{"formula": "rock-salt RbCl", "sg": "Fm-3m", "xc": "PBEsol", "Voigt-Reuss-Hill Poisson ratio ν_VRH": 0.284, "speed of sound (longitudinal, polycrystalline) [km/s]": 3.120, "transverse acoustic velocity vT in polycrystalline form [km/s]": 1.713, "Debye characteristic temperature from elastic data [K]": 173.8, "observed": "Poisson's ratio 0.295 (rock salt, 298 K, Hill average of single-crystal elastic constants, ultrasonic pulse), longitudinal speed of sound 3.093 km/s (NaCl structure, polycrystal, derived from elastic constants and density, VRH average), transverse speed of sound 1.658 km/s (isotropic speed), Debye temperature 157 K (NaCl type, 298 K, diffraction, X-ray Debye-Waller factors)"}
{"formula": "B1 calcium telluride", "xc": "PBEsol", "Voigt-Reuss-Hill Poisson ratio ν_VRH": 0.241, "speed of sound (longitudinal, polycrystalline) [km/s]": 4.085, "transverse acoustic velocity vT in polycrystalline form [km/s]": 2.385, "Debye characteristic temperature from elastic data [K]": 250.0}